Simulation summary

Crystal & Symmetry & Case & measured & Functional & Theoretical smallest direct gap [eV] \\
\hline
Bi3SbTe6 & Cm, No. 8 & freestanding sheet, number of layers: 2 & - & PBEsol+D3(BJ) & 0.579 \\
SnSi5 & I-4m2, No. 119 & - & - & HSE06@PBE & 0.854 \\
α-CsHF2(100) & I4/mcm, No. 140 & 9.2 Å thin film & - & DFT (PBEsol) & 6.362 \\
NbOI2 & C2, No. 5 & freestanding sheet, number of layers: 3 & - & r2SCAN+rVV10 & 1.101 \\
TiNaRbF6(110) & F-43m, No. 216 & 12.0 Å thin film & - & DFT (PBE) & 4.386 \\
alpha-cristobalite GeO2 & P41212 & - & GeO2 (rutile, P42/mnm): band gap = 4.68 eV (10 K, optical absorption) & PBE0@PBE & 6.057 \\
Cd2ZnSe2Te & P3m1, No. 156 & - & - & DFT (PBE) & 0.515 \\
ordered Sn0.25Si0.75 & R3m, No. 160 & - & - & r2SCAN meta-GGA & 0.645 \\
zinc-blende BP & F-43m & - & BP (F-43m): smallest direct gap = 4.25 eV (film, photo- and electroreflectance) & DFT (PBE) & 3.423 \\
SiO2 & - & (001) surface slab, approximately 9 Å thick, with Te on the outermost O sites & - & DFT (PBE) & 1.635 \\
cubic AlN(110) & F-43m, No. 216 & 14.0 Å thin film & AlN (F-43m): smallest direct gap = 5.93 eV (film, spectroscopic ellipsometry) & PBE0@PBE & 4.751 \\
Bi2InSbS2Te4 & Pm & sheet, 2 layers & - & HSE06@PBE & 1.051 \\